Calculated properties

PtPd$_2$ in P$\bar{3}$m1, Ni atom occupying a Pd lattice site (next to 12 Pd), 1 out of 16 / PBE / ΔE$_{sub}$ 0.2 eV
Mo$_3$Al$_3$Si$_2$Ge in C2 / WC (remark: doubtful: it includes the strain energy of another functional's geometry) / energy of mixing ΔE$_{mix}$ (reference states: MoAlGe and MoAlSi, both in space group P3212) 2.684 meV per atom
SnGeSSe in R3m, neutral S vacancy, 28-atom cell, from the pure elements / LDA (remark: doubtful: it includes the strain energy of another functional's geometry) / defect formation energy 2.4 eV
ordered MoSe$_{1.5}$Te$_{0.5}$ in P3m1, neutral Se vacancy (site 3 of 3), (0001) biaxial strain ε = -1.5%, 24-atom cell, relative to the pure elements / r²SCAN+D3(BJ)+SOC (remark: doubtful: it includes the strain energy of another functional's geometry) / defect formation energy 3.0 eV
WMoS$_3$Se in P3m1, neutral W vacancy, 24-atom supercell, referenced to the pure elements / r2SCAN (remark: doubtful: it includes the strain energy of another functional's geometry) / defect formation energy 6.4 eV
WNi in P4/mmm / r2SCAN / N(E) within ~0.2 eV of E$_F$ 0.836 states/eV per atom / Fermi-surface average of v$_F$ 4.357 10⁵ m/s
thallium tantalum selenide in I$\bar{4}$3m / MACE-MPA-0 (machine-learned potential) / mean atomic volume 31 Å^3/atom
Ga3N2P in P3m1, Si substituting for Ga (site 3 of 6), 1 in 18 / MACE-MPA-0 (machine-learned potential) / ΔE$_{sub}$ -0.2 eV
SiGe2N4 in Fd-3m / PET-MAD-S 1.6 (machine-learned potential) / energy of mixing ΔE$_{mix}$ (reference states: Ge$_3$N$_4$ and Si$_3$N$_4$, both in space group Fd$\bar{3}$m) 65.16 meV per atom
BaSn in Cmcm, (100) surface, 10.7 Å film / PBE / N(E) within ~0.2 eV of E$_F$ 0.960 states/eV per atom
TiMoSi4 in F222 / RPBE / N(E) within ~0.2 eV of E$_F$ 0.358 states/eV per atom
Zr3Te2S in R32 / PBE (remark: doubtful: differences from other cells or methods may come from unequal k-meshes, smearings or other settings) / Hill shear modulus 59.54 GPa / E$_{VRH}$ 150.0 GPa
cadmium chloride in R$\bar{3}$m / HSE06@PBE / calculated energy band gap 4.8 eV; vs measured: band gap = 6.4 eV (single crystal, near-normal-incidence reflectance)
body-centered cubic molybdenum, Fe at a substitutional site, 6.25% Fe doping / PBE / N(E) within ~0.4 eV of E$_F$ 0.704 states/eV per atom / spin polarization P close to the Fermi level 8.85 % / total spin moment per cell 2.454 μB / largest local magnetic moment (spin contribution) 2.299 μB
La$_2$ScAlO$_6$ in Cm / SevenNet-l3i5 (machine-learned potential) / Hill shear modulus 45.72 GPa / E$_{VRH}$ 120.8 GPa / highest zone-center phonon frequency of the computed cell 616.3 1/cm / energy of mixing ΔE$_{mix}$ (reference states: LaScO$_3$ and LaAlO$_3$, both in space group C2/m) 18.03 meV per atom / Poisson's ratio (Voigt–Reuss–Hill average) 0.321 / longitudinal wave velocity of the polycrystalline aggregate 6.033 km s⁻¹
B1 hafnium carbide / r2SCAN / N(E) within ~0.2 eV of E$_F$ 0.121 states/eV per atom
CdMg$_3$SeTe$_3$ in Pmm2, In atom occupying a Mg lattice site (next to 1 Se and 3 Te), 1 out of 12 / WC (remark: doubtful) / total spin moment per cell 0.500 μB / largest local magnetic moment (spin contribution) 0.136 μB
hexagonal WC in P-6m2, Bi substituting for W, 1 in 18 / PBEsol / lattice parameter a 2.921 Å / cell parameter along the c axis 2.848 Å / average bond length at the dopant site (6 nearest neighbors) 2.370 Å / change in average atomic volume 2.257 %
LaSc3Ge4Si4 in C222 / PBE / N(E) within ~0.4 eV of E$_F$ 0.429 states/eV per atom
Ni$_6$As$_2$P in P$\bar{6}$ / PW91 / heat of formation -0.3 eV atom⁻¹
MnP-type nickel monosilicide, (001) facet, 14.0 Å slab / PBE / mean nearest-neighbour (NN) spacing 2.286 Å / vertical distance between the film's topmost and bottommost nuclei 12.79 Å / shortest nearest-neighbor distance 2.264 Å
ordered PbS$_{0.8}$Se$_{0.2}$ in R$\bar{3}$m, (11$\bar{2}$0) facet, 4.2 Å slab / LDA / electron affinity (EA) 3.3 eV
ordered InP$_{0.5}$As$_{0.5}$ in P$\bar{4}$m2, neutral In vacancy, periodic cell with 32 atoms / PBE+D3(BJ) (remark: doubtful: the moment doesn't fit the electron count, so bands are partly filled on this k-mesh) / calculated highest occupied to lowest unoccupied eigenvalue gap 0.000 eV
Pt6Se5STe6 in P31m / r²SCAN+D3(BJ) (remark: doubtful) / N(E) within ~0.4 eV of E$_F$ 0.323 states/eV per atom
TaNbP2 in Cm / r2SCAN / lattice parameter a 15.18 Å / unit-cell parameter b 3.329 Å / cell parameter along the c axis 10.00 Å
aluminum, (0001) surface slab, thickness ≈ 7 Å / r2SCAN / N(E) within ~0.2 eV of E$_F$ 0.328 states/eV per atom
Mn$_2$Pt$_2$SnSb in R3m / LAK (remark: doubtful: it includes the strain energy of another functional's geometry) / heat of formation -0.6 eV atom⁻¹
PtPBr in P3m1, two-dimensional (2D) nanosheet, layer count 2 / PBE+D3(BJ) / mean nearest-neighbour (NN) spacing 2.479 Å / vertical height h between the lowest and highest atoms 9.084 Å / mean interlayer spacing ⟨d⟩ 6.036 Å
alpha-Si3N4 in P31c, Ga substituting for Si (site 1 of 2), 1 in 12 / SCAN (remark: doubtful: the moment doesn't fit the electron count, so bands are partly filled on this k-mesh) / total spin moment per cell 0.500 μB / largest local magnetic moment (spin contribution) 0.124 μB
zinc orthotellurate in R3, neutral Te vacancy, periodic cell with 40 atoms / HSE06+D3(BJ) / calculated highest occupied to lowest unoccupied eigenvalue gap 1.252 eV / total spin moment per cell 6 μB / largest local magnetic moment (spin contribution) 0.769 μB
CdTiCl$_6$, Nb atom occupying a Ti lattice site in a sheet, 1 out of 4 / PBE / ΔE$_{sub}$ 1.5 eV
scandium aluminate in R$\bar{3}$, (11$\bar{2}$0) facet, 5.1 Å slab / PBE / ionization potential (IP) 6.3 eV